First-principles data

Bi4Si3O12 in I-43d, cubic
functional: rVV10
aggregate shear modulus: 51.6 GPa
isotropic Young's modulus: 124 GPa
Poisson's ratio (polycrystalline average): 0.201
C11: 146 GPa
C12: 30.8 GPa
C13: 30.8 GPa

eta-TiNi3 in P6_3/mmc, hexagonal
functional: rev-vdW-DF2
aggregate shear modulus: 102 GPa
isotropic Young's modulus: 261 GPa
Poisson's ratio (polycrystalline average): 0.285
C11: 349 GPa
C12: 138 GPa
C13: 117 GPa

huanzalaite (MgWO4)
functional: LAK
aggregate shear modulus: 62.9 GPa
isotropic Young's modulus: 166 GPa
Poisson's ratio (polycrystalline average): 0.319
C11: 239 GPa
C12: 102 GPa
C13: 105 GPa

α-Ti2O3
functional: HSEsol
aggregate shear modulus: 96.4 GPa
isotropic Young's modulus: 251 GPa
Poisson's ratio (polycrystalline average): 0.301
C11: 350 GPa
C12: 139 GPa
C13: 152 GPa
experiment: shear modulus = 94.5 GPa, Poisson's ratio = 0.303 (α-Al2O3 type, 300 K, Hill average of single-crystal constants, ultrasonic pulse)

LaB6 in Pm-3m, cubic
functional: r²SCAN+D3
aggregate shear modulus: 144 GPa
isotropic Young's modulus: 342 GPa
Poisson's ratio (polycrystalline average): 0.190
C11: 503 GPa
C12: 24.3 GPa
C13: 24.3 GPa
experiment: Young's modulus = 479 GPa (CaB6 type), Poisson's ratio = 0.2, C11 = 453 GPa, C12 = 18 GPa (single crystal, 200 K, ultrasonic)

GaN
functional: r²SCAN+D3
aggregate shear modulus: 115 GPa
isotropic Young's modulus: 289 GPa
Poisson's ratio (polycrystalline average): 0.260
C11: 368 GPa
C12: 137 GPa
C13: 98.3 GPa
experiment: shear modulus = 123 GPa (isotropic average of measured elastic constants), Young's modulus = 308 GPa (single crystal), Poisson's ratio = 0.255 (isotropic average of measured elastic constants), C11 = 390 GPa (298 K), C12 = 145 GPa (wurtzite, single crystal, bulk), C13 = 106 GPa (wurtzite)

zinc-blende InP in F-43m
functional: RPBE
aggregate shear modulus: 30.6 GPa
isotropic Young's modulus: 77.2 GPa
Poisson's ratio (polycrystalline average): 0.263
C11: 81.5 GPa
C12: 40.8 GPa
C13: 40.8 GPa
experiment: shear modulus = 34.3 GPa (isotropic average of measured elastic constants), Young's modulus = 86 GPa, Poisson's ratio = 0.292 (isotropic average of measured elastic constants), C11 = 102.2 GPa (zinc blende, 300 K), C12 = 56.1 GPa (zincblende, 300 K)

rock-salt BaO in Fm-3m, cubic
functional: BEEF-vdW
aggregate shear modulus: 35.7 GPa
isotropic Young's modulus: 90.8 GPa
Poisson's ratio (polycrystalline average): 0.272
C11: 113 GPa
C12: 42.8 GPa
C13: 42.8 GPa
experiment: shear modulus = 35.55 GPa (rock salt, single crystal, 298 K, Hill average from single-crystal constants, ultrasonic pulse), Poisson's ratio = 0.287 (rock salt, 296 K, adiabatic, Hill average of single-crystal constants, ultrasonic pulse), C11 = 125.7 GPa (single crystal, 293 K, ultrasonic), C12 = 48.1 GPa (single crystal, 293 K, ultrasonic)

A15 V3Ge
functional: vdW-DF3-opt2
aggregate shear modulus: 45.1 GPa
isotropic Young's modulus: 126 GPa
Poisson's ratio (polycrystalline average): 0.392
C11: 247 GPa
C12: 168 GPa
C13: 168 GPa
experiment: C11 = 296.6 GPa (single crystal, 300 K, ultrasonic pulse technique), C12 = 104.2 GPa (single crystal, 300 K, ultrasonic pulse technique)

Si2ON2 in Cmc21
functional: HSE06+D3
aggregate shear modulus: 101 GPa
isotropic Young's modulus: 237 GPa
Poisson's ratio (polycrystalline average): 0.177
C11: 307 GPa
C12: 62.9 GPa
C13: 42.2 GPa
experiment: shear modulus = 92 GPa (ceramic, hot-pressed), Young's modulus = 230 GPa (ceramic, extrapolated to zero porosity, MgO additive, ultrasonic phase comparison), Poisson's ratio = 0.2 (ceramic, hot-pressed)

L12 ZrRh3 in Pm-3m, cubic
functional: MS2
aggregate shear modulus: 132 GPa
isotropic Young's modulus: 335 GPa
Poisson's ratio (polycrystalline average): 0.265
C11: 366 GPa
C12: 174 GPa
C13: 174 GPa

KCl
functional: HSE06+D3
aggregate shear modulus: 10.9 GPa
isotropic Young's modulus: 27.9 GPa
Poisson's ratio (polycrystalline average): 0.279
C11: 53.0 GPa
C12: 5.1 GPa
C13: 5.1 GPa
experiment: shear modulus = 10.2 GPa (polycrystal, 99% dense), Young's modulus = 24.25 GPa (NaCl structure, polycrystal, 298 K, Voigt-Reuss-Hill average of single-crystal constants, from single-crystal elastic constants), Poisson's ratio = 0.29 (rocksalt), C11 = 40.5 GPa (298 K, isothermal), C12 = 7 GPa (NaCl structure, 298 K, adiabatic)

EuB6 in Pm-3m, cubic
functional: optB86b-vdW
aggregate shear modulus: 106 GPa
isotropic Young's modulus: 260 GPa
Poisson's ratio (polycrystalline average): 0.223
C11: 442 GPa
C12: 13.7 GPa
C13: 13.7 GPa
experiment: C11 = 415 GPa (single crystal, 200 K, ultrasonic), C12 = 42 GPa (single crystal, 200 K, ultrasonic)

Zr2SnC MAX phase in P6_3/mmc, hexagonal
functional: BLYP
aggregate shear modulus: 70.5 GPa
isotropic Young's modulus: 176 GPa
Poisson's ratio (polycrystalline average): 0.245
C11: 207 GPa
C12: 66.2 GPa
C13: 70.1 GPa
experiment: Young's modulus = 178 GPa

Ni3Si in Pm-3m, cubic
functional: B3LYP
aggregate shear modulus: 89.0 GPa
isotropic Young's modulus: 233 GPa
Poisson's ratio (polycrystalline average): 0.309
C11: 292 GPa
C12: 159 GPa
C13: 159 GPa
experiment: Young's modulus = 139.3 GPa

ferroelectric NaNO2
functional: rev-vdW-DF2
aggregate shear modulus: 12.1 GPa
isotropic Young's modulus: 31.6 GPa
Poisson's ratio (polycrystalline average): 0.311
C11: 34.2 GPa
C12: 21.8 GPa
C13: 10.7 GPa

Ta4AlC3 MAX phase
functional: r²SCAN0
aggregate shear modulus: 168 GPa
isotropic Young's modulus: 416 GPa
Poisson's ratio (polycrystalline average): 0.241
C11: 525 GPa
C12: 159 GPa
C13: 138 GPa
experiment: shear modulus = 132 GPa, Young's modulus = 324 GPa (β, 413 MAX phase), Poisson's ratio = 0.23 (β)

Bi12SiO20 in I23, cubic
functional: HSE06+D3
aggregate shear modulus: 38.3 GPa
isotropic Young's modulus: 97.3 GPa
Poisson's ratio (polycrystalline average): 0.271
C11: 148 GPa
C12: 32.3 GPa
C13: 32.3 GPa
experiment: shear modulus = 33 GPa, Young's modulus = 84 GPa, Poisson's ratio = 0.28, C11 = 128 GPa (cubic, single crystal), C12 = 29.7 GPa (cubic, single crystal, 298 K)

B2 CsI
functional: r²SCAN+D3
aggregate shear modulus: 8.42 GPa
isotropic Young's modulus: 20.9 GPa
Poisson's ratio (polycrystalline average): 0.240
C11: 25.6 GPa
C12: 7.2 GPa
C13: 7.2 GPa
experiment: shear modulus = 7.24 GPa (CsCl type, 298 K, Hill average of measured single-crystal constants, ultrasonic pulse), Young's modulus = 18 GPa (cubic, 293 K, polycrystal average from single-crystal data), Poisson's ratio = 0.27 (cubic, polycrystal, 293 K), C11 = 24.46 GPa (CsCl type, single crystal, 298 K, adiabatic), C12 = 6.61 GPa (CsCl type, single crystal, 298 K)

NaCl
functional: r²SCANh
aggregate shear modulus: 17.1 GPa
isotropic Young's modulus: 42.5 GPa
Poisson's ratio (polycrystalline average): 0.241
C11: 58.9 GPa
C12: 11.6 GPa
C13: 11.6 GPa
experiment: shear modulus = 15 GPa (300 K), Young's modulus = 40 GPa (rock salt), Poisson's ratio = 0.25 (rock salt), C11 = 48.6 GPa (NaCl type, single crystal), C12 = 12.6 GPa (single crystal, 300 K, adiabatic, ultrasonic)

half-Heusler ZrCoSb
functional: r²SCAN+D3
aggregate shear modulus: 89.6 GPa
isotropic Young's modulus: 225 GPa
Poisson's ratio (polycrystalline average): 0.253
C11: 305 GPa
C12: 74.6 GPa
C13: 74.6 GPa
experiment: Young's modulus = 207 GPa (half-Heusler, polycrystal, spark plasma sintered, PEM)

C15 NbCr2 in Fd-3m, cubic
functional: rev-vdW-DF2
aggregate shear modulus: 58.8 GPa
isotropic Young's modulus: 163 GPa
Poisson's ratio (polycrystalline average): 0.385
C11: 304 GPa
C12: 202 GPa
C13: 202 GPa
experiment: shear modulus = 81.7 GPa (experiment quoted from Thoma et al. 1997), Young's modulus = 220 GPa (Laves, 298 K, approximate value), Poisson's ratio = 0.34 (experiment quoted from Chu et al. 1995)

rutile GeO2
functional: revPBE+D3
aggregate shear modulus: 125 GPa
isotropic Young's modulus: 316 GPa
Poisson's ratio (polycrystalline average): 0.257
C11: 271 GPa
C12: 169 GPa
C13: 155 GPa
experiment: shear modulus = 150.8 GPa (rutile structure, 298 K, isotropic average), Young's modulus = 378 GPa (tetragonal, isotropic average), Poisson's ratio = 0.256 (rutile, 293 K, Hill average of single-crystal elastic constants, ultrasonic pulse), C11 = 337.2 GPa (rutile structure, 298 K), C12 = 188.2 GPa (single crystal, ultrasonics), C13 = 187.4 GPa (single crystal, ultrasonics)

CdSb-type ZnSb
functional: r2SCAN
aggregate shear modulus: 35.1 GPa
isotropic Young's modulus: 87.2 GPa
Poisson's ratio (polycrystalline average): 0.242
C11: 99.2 GPa
C12: 33.4 GPa
C13: 33.8 GPa
experiment: shear modulus = 30.6 GPa (polycrystal, 295 K, from ultrasonic speeds and density), Young's modulus = 80.6 GPa (single crystal, 300 K, Hill average of ultrasonic elastic constants), Poisson's ratio = 0.253 (single crystal, 300 K, Hill average of ultrasonic elastic constants)